Computed values

With rev-vdW-DF2, we obtain for monoclinic ordered W0.5Mo0.5S2 (Pm, monoclinic) (biaxially strained by +2.25% in the (001) plane) a hole mass (harmonic mean over directions) of 0.635 m_e, an energy relative to the unstrained cell of 15.46 meV/atom and a mean in-plane stress, positive in tension of 5.917 GPa.
Calculations on VReS3Se (P3m1) (on the lattice of SnReS3Se) with DFT-LDA yield a calculated band gap of 0.00 eV.
Calculations on tetragonal cerium ruthenium silicide CeRu2Si2 (I4/mmm, tetragonal) (biaxially strained by -1.5% in the (001) plane) with DFT (PBE) yield a volume of 16.9 Å³ per atom. As measured, unstrained CeRu2Si2 (I4/mmm) has a volume of 17.15 Å³/atom (diffraction).
Calculations on tetragonal ordered Sr0.5Ca0.5TiO3 (I-42m, tetragonal) with HSE06 hybrid DFT yield a calculated smallest direct gap of 3.681 eV.
With DFT-LDA, we obtain for monoclinic SnCO4 (C2, monoclinic) an electron effective mass of 0.74 electron masses.
Calculations on rhombohedral AlTlPAs (R3m, rhombohedral) with HSE06@PBE yield a calculated band gap of 0.78 eV.
With DFT-LDA, we obtain for rock salt CuBr a volume of 17.6 Å³ per atom. Measurements on CuBr (F-43m) find a volume of 23.03 Å³/atom (diffraction).
With DFT (PBE), we obtain for lithium niobite (NbLiO2) (biaxially strained by +1% in the (0001) plane) a lattice constant a of 2.948 Å, a lattice constant c of 10.49 Å, a density of 5.545 g/cm³, a mean distance to the nearest neighbour of 2.146 Å, a shortest distance from O to its first shell of neighbours of 2.143 Å and a longest distance from O to its first shell of neighbours of 2.155 Å. In the lab, unstrained NbLiO2 (hexagonal, P63/mmc) shows a = 2.906, c = 10.447 Å (X-ray powder diffraction).
Calculations on tetragonal strontium aluminum zirconium oxide SrAl2ZrO6 (P4/mmm, tetragonal) with SCAN yield an elastic Debye temperature of 808.0 K.
With PBE+U, we obtain for monoclinic strontium yttrium chromium oxide Sr6Y2Cr4O15 (C2, monoclinic) a lattice constant a of 16.75 Å, a lattice constant b of 5.752 Å, a lattice constant c of 8.350 Å and a β of the conventional cell of 90.70 °.
Calculations on InGa7P8 (P3m1) (+3% biaxial strain in the (0001) plane) with DFT-LDA yield a hole mass (harmonic mean over directions) of 0.298 m_e and a mean in-plane stress, positive in tension of 5.315 GPa.
Calculations on Zr2Ta (P3m1) with DFT (PBEsol) yield a formation energy of 0.13 eV per atom.
Calculations on hexagonal niobium tungsten molybdenum selenide NbW2MoSe8 (P-6m2, hexagonal) with GFN1-xTB (tight binding) yield a volume of 18.8 Å³ per atom.
Calculations on rock salt KI (under 2 GPa) with r2SCAN meta-GGA yield a lattice constant a of 6.818 Å, a density of 3.479 g/cm³, a mean distance to the nearest neighbour of 3.409 Å, a shortest distance from K to its first shell of neighbours of 3.409 Å, a longest distance from K to its first shell of neighbours of 3.409 Å and a change in volume of -11.27 %. Measurements on KI (Fm-3m) at ambient pressure find a density of 3.1257 g/cm³. Measurements on KI (fcc, Fm-3m) at ambient pressure find a = 7.066 Å (298 K).
Calculations on tetragonal hafnium vanadium oxide HfVO4 (I-4m2, tetragonal) (Imm2 before geometry optimization) with DFT (PBEsol) yield a density of 6.658 g/cm³, a mean distance to the nearest neighbour of 1.947 Å, a lattice constant a of 3.840 Å, a lattice constant c of 9.925 Å and a shortest distance from V to another atom of 1.930 Å.
Calculations on tetragonal BiFeAsS (P4/nmm, tetragonal) with SevenNet-l3i5 (machine-learned potential) (remark: without LO-TO splitting) yield a highest zone-center phonon of 267 cm⁻¹.
With mBJ, we obtain for hexagonal scandium bismuth aluminum oxide Sc2BiAlO6 (P-6m2, hexagonal) a hole mass (harmonic mean over directions) of 0.867 m_e.
With DFT (PBEsol), we obtain for sillimanite (Al2SiO5) (+2% [001] uniaxial strain, lateral dimensions fixed) a calculated smallest direct gap of 4.981 eV. Experimentally, unstrained Al2SiO5 (Pnma) has a band gap of 9.1 eV (single crystal, XPS valence edge plus core-level electron energy loss onset).
With PBE+D3(BJ), we obtain for 1T-HfSe2 (P-3m1) a volume of 24.2 Å³ per atom.
With PBE+D3(BJ), we obtain for tetragonal indium aluminum arsenide In2AlAs3 (I-4m2, tetragonal) (remark: doubtful: the gap is so narrow that the bands may be inverted) an electron effective mass of 0.02 electron masses.
Calculations on TiTaNb5N7 (I4mm) (at 4 GPa) with PW91 yield a density of states within about 0.4 eV of the Fermi level of 0.444 states/eV per atom.
With MACE-MPA-0 (machine-learned potential), we obtain for hexagonal manganese cobalt copper germanide Mn2CoCuGe2 (P-6m2, hexagonal) (remark: without LO-TO splitting) a highest zone-center phonon of 248 cm⁻¹.
With GFN1-xTB (tight binding), we obtain for Al4AsP3 (P-43m) a volume of 21.4 Å³ per atom.
Calculations on trigonal ordered In0.25Ga0.75Se0.5S0.5 (P3m1, trigonal) with PBE+D4 yield an electron effective mass of 0.13 electron masses.
Calculations on valentinite (Sb2O3) with DFT (PBEsol) yield a calculated band gap of 1.84 eV. In experiments on it, the optical gap is 3.3 eV (orthorhombic).
With DFT (PBEsol), we obtain for OsRuAl4 (C2/m) (+1.2% shear strain between [010] and [100]) a mean distance to the nearest neighbour of 2.579 Å, a shortest distance from Os to its first shell of neighbours of 2.589 Å and a longest distance from Os to its first shell of neighbours of 3.141 Å.
With r2SCAN meta-GGA, we obtain for laurite (RuS2) (biaxially strained by -0.75% in the (001) plane) an energy relative to the unstrained cell of 2.751 meV/atom and a mean in-plane stress, positive in tension of -3.729 GPa.
Calculations on trigonal Li2SbOF5 (P31, trigonal) (biaxially strained by +1.6% in the (0001) plane) with HSE06@PBE yield a calculated smallest direct gap of 4.513 eV.
With DFT (PBEsol), we obtain for cubic lead aluminum bismuth oxide Pb2AlBiO6 (Fm-3m, cubic) (under 4 GPa) (remark: doubtful) a calculated smallest direct gap of 0.352 eV.
With HSE06 hybrid DFT, we obtain for Bi2Sb2Se3Te3 (Cm) (+1.12% shear strain between [001] and [010]) (remark: doubtful: the step to a band edge, which was taken from another method's bands, may not hold here) a calculated band gap of 0.00 eV.
Calculations on tetragonal tin silicide SnSi11 (P-4m2, tetragonal) (+3% biaxial strain in (001), no Poisson relaxation) with HSE06 hybrid DFT yield a calculated smallest direct gap of 0.874 eV.
With GLLB-SC, we obtain for 10H-SiC (P3m1, trigonal) ([1-100] axis strained uniaxially by -1%) an electron effective mass of 0.48 electron masses. In experiments on unstrained SiC (α, P63mc), the electron mass is 0.6 m_e (averaged effective mass).